SevenNet-0 (machine-learned potential) gives BaNiO3-type BaTiS₃ (at 1.5 GPa) an average volume per atom of 22.8 A^3/atom. Measurements on BaTiS3 (P63/mmc) at ambient pressure find a volume of 22.92 Å³/atom (diffraction).

PBE+D3(BJ) gives ordered NbSe₁.₂₅Te₀.₇₅ [P3m1] an average volume per atom of 22.7 A^3/atom.